- BaPbF6 (space group I4/m, tetragonal): a learned potential, on a structure that the potential relaxed and DFT didn't volume after relaxation with a machine-learning interatomic potential instead of DFT 14.80 Å^3/atom, MLIP formation energy (MLIP-relaxed structure, no DFT relaxation) -2.798 eV/atom, ML-potential decomposition energy (negative if stable, structure relaxed by the potential and not by DFT) 67 meV/atom [expt.: BaPbF6 (R-3m): volume 15.08 Å³/atom (diffraction)]
- YIrH4 (space group C2/m, monoclinic): a learned potential, on a structure that the potential relaxed and DFT didn't volume after relaxation with a machine-learning interatomic potential instead of DFT 9.15 Å^3/atom, MLIP formation energy (MLIP-relaxed structure, no DFT relaxation) -0.429 eV/atom, ML-potential decomposition energy (negative if stable, structure relaxed by the potential and not by DFT) 143 meV/atom
- Li2Nb2N3H (space group R-3m, rhombohedral): a learned potential, on a structure that the potential relaxed and DFT didn't volume after relaxation with a machine-learning interatomic potential instead of DFT 10.07 Å^3/atom, MLIP formation energy (MLIP-relaxed structure, no DFT relaxation) -0.866 eV/atom, ML-potential decomposition energy (negative if stable, structure relaxed by the potential and not by DFT) 147 meV/atom
- Rb2TlTe6 (space group I4/mmm): a learned potential, on a structure that the potential relaxed and DFT didn't volume after relaxation with a machine-learning interatomic potential instead of DFT 37.64 Å^3/atom, MLIP formation energy (MLIP-relaxed structure, no DFT relaxation) -0.459 eV/atom, ML-potential decomposition energy (negative if stable, structure relaxed by the potential and not by DFT) 63 meV/atom
- Mg2CoSn2 (space group I41/amd): a learned potential, on a structure that the potential relaxed and DFT didn't volume after relaxation with a machine-learning interatomic potential instead of DFT 19.57 Å^3/atom, MLIP formation energy (MLIP-relaxed structure, no DFT relaxation) -0.182 eV/atom, ML-potential decomposition energy (negative if stable, structure relaxed by the potential and not by DFT) 46 meV/atom
- Zr2BeSi (space group Amm2, orthorhombic): a learned potential, on a structure that the potential relaxed and DFT didn't volume after relaxation with a machine-learning interatomic potential instead of DFT 16.80 Å^3/atom, MLIP formation energy (MLIP-relaxed structure, no DFT relaxation) -0.666 eV/atom, ML-potential decomposition energy (negative if stable, structure relaxed by the potential and not by DFT) 8 meV/atom
- Sc2TcBe (space group Fm-3m, cubic): a learned potential, on a structure that the potential relaxed and DFT didn't volume after relaxation with a machine-learning interatomic potential instead of DFT 16.39 Å^3/atom, MLIP formation energy (MLIP-relaxed structure, no DFT relaxation) -0.104 eV/atom, ML-potential decomposition energy (negative if stable, structure relaxed by the potential and not by DFT) 104 meV/atom
- Ni3Be2Si2 (space group Pn-3m): a learned potential, on a structure that the potential relaxed and DFT didn't volume after relaxation with a machine-learning interatomic potential instead of DFT 10.74 Å^3/atom, MLIP formation energy (MLIP-relaxed structure, no DFT relaxation) -0.377 eV/atom, ML-potential decomposition energy (negative if stable, structure relaxed by the potential and not by DFT) 85 meV/atom
- Y2TcH4 (space group I4/mmm, tetragonal): a learned potential, on a structure that the potential relaxed and DFT didn't volume after relaxation with a machine-learning interatomic potential instead of DFT 12.10 Å^3/atom, MLIP formation energy (MLIP-relaxed structure, no DFT relaxation) -0.524 eV/atom, ML-potential decomposition energy (negative if stable, structure relaxed by the potential and not by DFT) 143 meV/atom
- Ta3Ir3ZnSb2 (space group Imm2): a learned potential, on a structure that the potential relaxed and DFT didn't volume after relaxation with a machine-learning interatomic potential instead of DFT 18.98 Å^3/atom, MLIP formation energy (MLIP-relaxed structure, no DFT relaxation) -0.466 eV/atom, ML-potential decomposition energy (negative if stable, structure relaxed by the potential and not by DFT) 33 meV/atom
- CuAlSn2P4 (space group I-4): a learned potential, on a structure that the potential relaxed and DFT didn't volume after relaxation with a machine-learning interatomic potential instead of DFT 21.70 Å^3/atom, MLIP formation energy (MLIP-relaxed structure, no DFT relaxation) -0.267 eV/atom, ML-potential decomposition energy (negative if stable, structure relaxed by the potential and not by DFT) 3 meV/atom
- Nd2TiN2S2 (space group I4/mmm, tetragonal): a learned potential, on a structure that the potential relaxed and DFT didn't volume after relaxation with a machine-learning interatomic potential instead of DFT 16.36 Å^3/atom, MLIP formation energy (MLIP-relaxed structure, no DFT relaxation) -2.023 eV/atom, ML-potential decomposition energy (negative if stable, structure relaxed by the potential and not by DFT) -18 meV/atom
- Ca4Ti5P2O9 (space group P21/c, monoclinic): a learned potential, on a structure that the potential relaxed and DFT didn't volume after relaxation with a machine-learning interatomic potential instead of DFT 12.69 Å^3/atom, MLIP formation energy (MLIP-relaxed structure, no DFT relaxation) -2.856 eV/atom, ML-potential decomposition energy (negative if stable, structure relaxed by the potential and not by DFT) 63 meV/atom
- Nb3Sb2Se5 (space group I-43m, cubic): a learned potential, on a structure that the potential relaxed and DFT didn't volume after relaxation with a machine-learning interatomic potential instead of DFT 20.07 Å^3/atom, MLIP formation energy (MLIP-relaxed structure, no DFT relaxation) -0.732 eV/atom, ML-potential decomposition energy (negative if stable, structure relaxed by the potential and not by DFT) 84 meV/atom
- NaSbS2O8 (space group C2): a learned potential, on a structure that the potential relaxed and DFT didn't volume after relaxation with a machine-learning interatomic potential instead of DFT 13.56 Å^3/atom, MLIP formation energy (MLIP-relaxed structure, no DFT relaxation) -1.638 eV/atom, ML-potential decomposition energy (negative if stable, structure relaxed by the potential and not by DFT) 27 meV/atom
- Ta2BeSi (space group Amm2, orthorhombic): a learned potential, on a structure that the potential relaxed and DFT didn't volume after relaxation with a machine-learning interatomic potential instead of DFT 13.87 Å^3/atom, MLIP formation energy (MLIP-relaxed structure, no DFT relaxation) -0.572 eV/atom, ML-potential decomposition energy (negative if stable, structure relaxed by the potential and not by DFT) 20 meV/atom